Simulation summary

antifluorite dimagnesium silicide by SevenNet-0 (machine-learned potential) → average volume per atom 21.5 Å³ per atom; vs measured: volume = 21.22 Å³/atom (diffraction)
Ga4PN3 (P-43m, no. 215) by PBEsol → average volume per atom 13.3 Å³ per atom